Ni₂Pd₃ (151̄) in C2/c; r2SCAN meta-GGA; vacuum work function 4.8 eV
CaTe₃O₈ in P4₂/m; r2SCAN+rVV10; theoretical smallest valence-to-conduction band separation at the same k-point 3.12 eV
NaScHfO₄ in Pmc2₁; r2SCAN meta-GGA; ρ_calc 6.11 g/cm^3; energy relative to competing phases 10 meV per atom; E_coh per atom 6.66 eV/atom
CuIn₂AsTe₂ in I4̄m2; HSE06 hybrid DFT; theoretical smallest valence-to-conduction band separation at the same k-point 0.60 eV; theoretical Eg (with SOC) 0.41 eV; ρ_calc 5.78 g/cm^3; energy relative to competing phases 3 meV per atom
PdCu₇ in Fm3̄m; r2SCAN, with independent particles; film k at 193 nm 1.65; 193 nm refractive index (RI) of the film 1.10; absorber thickness for OD = 3 at λ = 193 nm 68 nm
LaRh₂P₂ in P4/nmm; r2SCAN meta-GGA; ρ_calc 7.97 g/cm^3; energy relative to competing phases 2 meV per atom; E_coh per atom 5.55 eV/atom; D(EF) 0.50 per eV per atom
Ni₈AlSi₂ in R3̄c; r2SCAN meta-GGA; photon-energy span of the hyperbolic band 0.00 eV; CIELAB chroma 9; L* 79.8; redness (a*) 0.00; yellowness (b*) 9; smallest principal value of ħω_p 2.24 eV
lithium orthotitanate (Li₄TiO₄) in Cmcm; TASK; theoretical smallest vertical gap minus fundamental gap at the TASK level 0.00 eV
Sr₂ZnS₃ (001) in Pnma; r2SCAN meta-GGA; specific surface energy 0.5 J m⁻²
TiTaC₂ in I4₁/amd; r2SCAN meta-GGA; ρ_calc 9.86 g/cm^3; energy relative to competing phases -3 meV per atom; E_coh per atom 7.87 eV/atom; D(EF) 0.27 per eV per atom
PrCoGe in P4/nmm; r2SCAN, with independent particles; film k at 193 nm 2.32; 193 nm refractive index (RI) of the film 1.66
BaMg₂Sb₂O₈ in R3̄; r2SCAN meta-GGA; incompressibility 51 GPa
Ga₂Te₂Se in Cc, temperature: 600, bands: hse06, carriers: electrons, doping: 19; strained cells' stresses (r2SCAN+rVV10); P-wave modulus (AMSET input) 57 GPa
takedaite (calcium orthoborate); r2SCAN meta-GGA; average volume per atom 11 Å³ per atom [experiment: volume 11.59 Å³/atom (diffraction)]
In₂SnTe in I4̄2d; r2SCAN with independent particles and HSE06's gap, where absorption reaches 1 per μm; threshold energy hν for an absorption coefficient of 1 per micron 0.64 eV
Cu4Mg2V6O21 in P1; r2SCAN+U; modulus of rigidity 32 GPa; tensile modulus 84 GPa
BaZrTe₃ in Pnma; HSE06 hybrid DFT; net spin moment 0.0 μB per atom
Ba₂ZnO₃ in C2/c; HSE06, on the structure from r2SCAN; optical dielectric constant ε∞ calculated with HSE06 3.79
Li₂InAlTe₄ in I4̄; perturbation theory (r2SCAN); optical dielectric constant (AMSET input) 6.1
α-titanium nitride bromide in Pmmn; HSE06+D3; average volume per atom 17 Å³ per atom [experiment: volume 18.26 Å³/atom (diffraction)]
NaCaMgFeSi₄O₁₂ in C2; r2SCAN+U; incompressibility 118 GPa
Sr2CuTeO6 in I4/m; HSE06 hybrid DFT; theoretical electronic band gap 3.1 eV
Ca3SnSe4 in P4/mmm; phonons at Γ and the response to a field (r2SCAN); effective polar phonon energy 19 meV
Ga₅As₃Te₃ in Pmm2; HSE06 hybrid DFT; theoretical electronic band gap 0.4 eV